DFT results

formula	symmetry	case	functional	remark	result	experiment
RbSc₅Se₄Te₄	Cm	-	HSE06	-	computed minimum vertical band gap 1.482 eV	-
Ta3RhFe2Al3	P-62m	-	MACE-MPA-0 (machine-learned potential)	-	formation enthalpy -0.39 eV per atom	-
AlIn₅P₄Sb₂	Cm	-1% strain applied along the [010] axis	optPBE-vdW	-	ΔE vs. the undeformed cell 0.665 meV atom⁻¹; applied uniaxial stress (σ > 0 for tension) -0.733 GPa	-
Au₆MgPd	I4/mmm	-0.8% equibiaxial strain in (001)	r2SCAN	doubtful	ΔE vs. the undeformed cell 0.795 meV atom⁻¹	-
Br₆Cs₂HgPd	I4/mmm	-2% strain applied along the [100] axis	GW (G0W0 from PBEsol)	-	computed bandgap energy 2.22 eV	-
Se₇TeVW₃	P3m1	-	HSE12s	-	computed bandgap energy 0.00 eV	-
Ba₂BiO₆Ta	C2/m	+1.5% equibiaxial strain in (010)	HLE16	doubtful	hole effective mass (harmonic mean over directions) 0.478 m0	-
GePtTa	P2₁/m	-	MS-PBEl	-	formation enthalpy -0.44 eV per atom	-
CdCl₆InRb	P312	-	r2SCAN	-	computed minimum vertical band gap 4.274 eV	-
InScSe₂	P-3m1	-	LDA	without LO-TO splitting	maximum zone-center phonon frequency (no LO-TO splitting) 279 1/cm	-
F₆PtZn	R-3	-	LMBJ	-	computed bandgap energy 3.98 eV	-
Fe₂Ga₄NiY	R-3m	-	PBEsol	-	lowest zone-center optical phonon frequency (negative if imaginary) 104.1 1/cm	-
C₃I₃N₃	R-3c	pressurized to 4.5 GPa	r2SCAN+D3(BJ)	doubtful	hole effective mass (harmonic mean over directions) 1.699 m0	-
CdPbSeTe	P4/nmm	-	PBEsol	-	reflectivity at 589 nm 60.42 %; extinction coefficient k at 589 nm 3.759; real part of the complex refractive index at 193 nm 1.274; extinction coefficient k at 193 nm 1.726	-
NiCu3Al	I4mm	at 2.5 GPa	r2SCAN	-	density of states N(E) averaged over approximately EF ± 0.2 eV 0.413 states/eV per atom	-
BaPbAs	P21/m	-	TM	-	density of states N(E) averaged over approximately EF ± 0.2 eV 0.640 states/eV per atom	-
AgO₃Te	P2₁/m	-	PBEsol	doubtful	electron band mass 2.16 m0	-
C₄H₅F₃O₃	P-1	-	LDA	-	computed bandgap energy 4.83 eV	-
GaNiV	P6₃/mmc	-	rMS-RPBEl	-	volume 12.6 Å³ per atom	-
Ag2SnSbSe4	P2/m	-	PBEsol	-	formation enthalpy -0.24 eV per atom	-
LuAuSSe	C2/m	-	TM	-	electron band mass 0.17 m0	-
Ba2YFe3O8	P4/mmm	-	r2SCAN	-	formation enthalpy -2.50 eV per atom	-
Ca₅Pt₂Sn	I4/mcm	lattice fixed to that of Sr₅Pt₂Sn	PBEsol	-	density of states N(E) averaged over approximately EF ± 0.4 eV 0.505 states/eV per atom; Hill shear modulus 13.41 GPa; VRH Young's modulus 32.63 GPa; elastic tensor component C11 35.42 GPa; elastic tensor component C12 17.91 GPa; elastic tensor component C13 9.15 GPa	-
O₁₀P₂Pb₂U	C2/m	-	MACE-MPA-0 (machine-learned potential)	doubtful: it relaxed to a cell whose proportions differ from the given one's by over 8%	lowest zone-center optical phonon frequency (negative if imaginary) -66.74 1/cm	-
Ga₂InSe₄	P-42m	+1.2% equibiaxial strain in (100)	BEEF-vdW	-	volume 29.5 Å³ per atom	-
AlTi₃	Pm-3n	-	PET-OMat-S (machine-learned potential)	-	Hill shear modulus 40.91 GPa; VRH Young's modulus 108.6 GPa; elastic tensor component C11 187.7 GPa; elastic tensor component C12 63.20 GPa; elastic tensor component C44 30.70 GPa; Poisson's ratio (Hill) 0.327	AlTi3 (P63/mmc): shear modulus 59 GPa, Poisson's ratio 0.31 (polycrystal, 298 K); AlTi3 (α2, P63/mmc): Young's modulus 145 GPa
CoIr₄	R-3m	-	PBEsol	-	computed bandgap energy 0.00 eV	-
ordered MgS₀.₂₅Se₀.₇₅	Amm2	+1.2% equibiaxial strain in (001)	PBEsol	-	computed bandgap energy 2.47 eV	-
InGa3NSb3	P3m1	-	PBEsol	-	density of states N(E) averaged over approximately EF ± 0.2 eV 0.268 states/eV per atom	-
Cl₃KMn	Pm-3m	-	HISS	-	hole effective mass (harmonic mean over directions) 1.077 m0; max. atomic spin moment ms 4.611 μB	Cl3KMn (α, Pnma): ordered moment 4.6 μB (for Mn)
C₄N₅S₃	P-1	pressurized to 6 GPa	BEEF-vdW	-	density of states N(E) averaged over approximately EF ± 0.4 eV 0.143 states/eV per atom	-
CoNiAl2	Fm-3m	-	GAM	-	lowest zone-center optical phonon frequency (negative if imaginary) 212.9 1/cm	-